First-principles data

tetragonal SrPd2Si2 (#129); PET-MAD-S 1.6 (machine-learned potential); isotropic shear modulus μ (Hill approximation): 37.62 GPa; Hill Young's modulus E_H: 100.1 GPa; second-order elastic constant C11: 160.1 GPa; second-order elastic constant C12: 42.81 GPa; second-order elastic constant C13: 85.67 GPa; second-order elastic constant C33: 140.8 GPa
VPd3 (P63/mmc); MEAM (force field); isotropic shear modulus μ (Hill approximation): 64.05 GPa; Hill Young's modulus E_H: 175.2 GPa; second-order elastic constant C11: 320.0 GPa; second-order elastic constant C12: 188.1 GPa; second-order elastic constant C13: 156.6 GPa; second-order elastic constant C33: 340.9 GPa [measured: VPd3 (I4/mmm): shear modulus = 75.5 GPa (ultrasonic sound velocities at 10 MHz)]
rhombohedral ZrV2CrC4 (#160); MACE-MPA-0 (machine-learned potential); isotropic shear modulus μ (Hill approximation): 160.2 GPa; Hill Young's modulus E_H: 409.2 GPa; second-order elastic constant C11: 481.2 GPa; second-order elastic constant C12: 176.5 GPa; second-order elastic constant C13: 229.3 GPa; second-order elastic constant C33: 533.8 GPa
monoclinic Ni3PdSn3 (#8); MACE-MPA-0 (machine-learned potential); isotropic shear modulus μ (Hill approximation): 29.03 GPa; Hill Young's modulus E_H: 79.54 GPa; ν_H: 0.370; polycrystalline longitudinal sound velocity: 3.977 km s⁻¹; v_t (polycrystal): 1.807 km s⁻¹; Debye temperature derived from elastic moduli: 235.7 K
tetragonal Mn3Co4 (#107); PET-OMat-S (machine-learned potential); isotropic shear modulus μ (Hill approximation): 78.60 GPa; Hill Young's modulus E_H: 194.6 GPa; E − E(I4/mmm): 62.91 meV per atom; ν_H: 0.238; polycrystalline longitudinal sound velocity: 5.242 km s⁻¹; v_t (polycrystal): 3.073 km s⁻¹
PbMgAsO4F (C2/c); SevenNet-0 (machine-learned potential); isotropic shear modulus μ (Hill approximation): 25.77 GPa; Hill Young's modulus E_H: 69.61 GPa; ν_H: 0.351; polycrystalline longitudinal sound velocity: 4.399 km s⁻¹; v_t (polycrystal): 2.109 km s⁻¹; Debye temperature derived from elastic moduli: 293.3 K
Cr2P (Fm-3m); DFT (r2SCAN) (remark: doubtful); isotropic shear modulus μ (Hill approximation): 70.36 GPa; Hill Young's modulus E_H: 174.8 GPa; frequency of the highest optical mode at Γ in the computed cell: 377.7 cm-1; ν_H: 0.242; polycrystalline longitudinal sound velocity: 6.359 km s⁻¹; v_t (polycrystal): 3.709 km s⁻¹
tetragonal AgCuAlInTe4 (#82); MACE-MPA-0 (machine-learned potential); isotropic shear modulus μ (Hill approximation): 15.40 GPa; Hill Young's modulus E_H: 41.16 GPa; second-order elastic constant C11: 52.64 GPa; second-order elastic constant C12: 36.43 GPa; second-order elastic constant C13: 35.37 GPa; second-order elastic constant C33: 58.51 GPa
Ta4Pt5 (I4/mmm); PET-OMat-S (machine-learned potential); isotropic shear modulus μ (Hill approximation): 74.59 GPa; Hill Young's modulus E_H: 201.9 GPa; second-order elastic constant C11: 301.6 GPa; second-order elastic constant C12: 200.2 GPa; second-order elastic constant C13: 193.8 GPa; second-order elastic constant C33: 288.0 GPa
trigonal PbBi2O6 (#162); DFT (PBEsol); isotropic shear modulus μ (Hill approximation): 35.75 GPa; Hill Young's modulus E_H: 93.92 GPa; second-order elastic constant C11: 176.3 GPa; second-order elastic constant C12: 97.04 GPa; second-order elastic constant C13: 55.27 GPa
hexagonal MnGe (#191); PET-OMat-S (machine-learned potential); isotropic shear modulus μ (Hill approximation): 91.02 GPa; Hill Young's modulus E_H: 220.7 GPa; second-order elastic constant C11: 263.9 GPa; second-order elastic constant C12: 82.52 GPa; second-order elastic constant C13: 47.46 GPa; second-order elastic constant C33: 269.4 GPa
tetragonal BaZnBiSb (#139); PET-OMat-S (machine-learned potential); isotropic shear modulus μ (Hill approximation): 20.53 GPa; Hill Young's modulus E_H: 51.06 GPa; second-order elastic constant C11: 62.08 GPa; second-order elastic constant C12: 23.58 GPa; second-order elastic constant C13: 21.13 GPa; second-order elastic constant C33: 46.53 GPa
rhombohedral Cu4Co3IrTe8 (#166); SevenNet-l3i5 (machine-learned potential); isotropic shear modulus μ (Hill approximation): 19.14 GPa; Hill Young's modulus E_H: 52.59 GPa; second-order elastic constant C11: 79.20 GPa; second-order elastic constant C12: 40.82 GPa; second-order elastic constant C13: 66.90 GPa; second-order elastic constant C33: 205.3 GPa
monoclinic ordered Zn0.375Cd0.625Se0.5Te0.5 (#8); PET-OMat-S (machine-learned potential); isotropic shear modulus μ (Hill approximation): 16.20 GPa; Hill Young's modulus E_H: 42.96 GPa; ν_H: 0.326; polycrystalline longitudinal sound velocity: 3.413 km s⁻¹; v_t (polycrystal): 1.734 km s⁻¹; Debye temperature derived from elastic moduli: 185.2 K
Ti4CoAu (P4/mmm); MACE-MPA-0 (machine-learned potential); isotropic shear modulus μ (Hill approximation): 53.98 GPa; Hill Young's modulus E_H: 144.7 GPa; second-order elastic constant C11: 233.4 GPa; second-order elastic constant C12: 99.15 GPa; second-order elastic constant C13: 127.4 GPa; second-order elastic constant C33: 185.2 GPa
monoclinic IrCo2PdGa4 (#5); SevenNet-0 (machine-learned potential) (remark: doubtful: this method may have relaxed the cell to another structure than the given one); isotropic shear modulus μ (Hill approximation): 16.78 GPa; Hill Young's modulus E_H: 48.56 GPa
monoclinic Ta2Pd4Cu3 (#12); PET-OMat-S (machine-learned potential); isotropic shear modulus μ (Hill approximation): 67.52 GPa; Hill Young's modulus E_H: 180.5 GPa; ν_H: 0.337; polycrystalline longitudinal sound velocity: 4.704 km s⁻¹; v_t (polycrystal): 2.335 km s⁻¹; Debye temperature derived from elastic moduli: 319.4 K
tetragonal WCo2Ni (#123); PET-OMat-S (machine-learned potential); isotropic shear modulus μ (Hill approximation): 111.0 GPa; Hill Young's modulus E_H: 289.8 GPa; second-order elastic constant C11: 350.1 GPa; second-order elastic constant C12: 191.3 GPa; second-order elastic constant C13: 196.9 GPa; second-order elastic constant C33: 364.9 GPa
rhombohedral Hf2MnRu3 (#166); PET-OMat-S (machine-learned potential); isotropic shear modulus μ (Hill approximation): 57.79 GPa; Hill Young's modulus E_H: 157.6 GPa; second-order elastic constant C11: 284.2 GPa; second-order elastic constant C12: 171.3 GPa; second-order elastic constant C13: 134.2 GPa; second-order elastic constant C33: 288.4 GPa
orthorhombic Ta4Pd (#69); MACE-MPA-0 (machine-learned potential); isotropic shear modulus μ (Hill approximation): 55.04 GPa; Hill Young's modulus E_H: 151.2 GPa; ν_H: 0.374; polycrystalline longitudinal sound velocity: 4.167 km s⁻¹; v_t (polycrystal): 1.872 km s⁻¹; Debye temperature derived from elastic moduli: 241.9 K
monoclinic NiRuGe2 (#11); PET-OMat-S (machine-learned potential); isotropic shear modulus μ (Hill approximation): 61.17 GPa; Hill Young's modulus E_H: 162.0 GPa; ν_H: 0.324; polycrystalline longitudinal sound velocity: 5.105 km s⁻¹; v_t (polycrystal): 2.606 km s⁻¹; Debye temperature derived from elastic moduli: 360.2 K
tetragonal MnFe2Al (#123); DFT (r2SCAN) (remark: doubtful); isotropic shear modulus μ (Hill approximation): 45.63 GPa; Hill Young's modulus E_H: 124.4 GPa; second-order elastic constant C11: 169.4 GPa; second-order elastic constant C12: 167.5 GPa; second-order elastic constant C13: 108.5 GPa; second-order elastic constant C33: 259.4 GPa
In3Y3RhCuZn (P-62c); MACE-MPA-0 (machine-learned potential); isotropic shear modulus μ (Hill approximation): 33.76 GPa; Hill Young's modulus E_H: 88.56 GPa; second-order elastic constant C11: 122.7 GPa; second-order elastic constant C12: 47.96 GPa; second-order elastic constant C13: 69.73 GPa; second-order elastic constant C33: 87.54 GPa
trigonal Cu3Ga2 (#164); PET-MAD-S 1.6 (machine-learned potential); isotropic shear modulus μ (Hill approximation): 38.43 GPa; Hill Young's modulus E_H: 103.4 GPa; second-order elastic constant C11: 157.5 GPa; second-order elastic constant C12: 101.2 GPa; second-order elastic constant C13: 55.67 GPa; second-order elastic constant C33: 267.1 GPa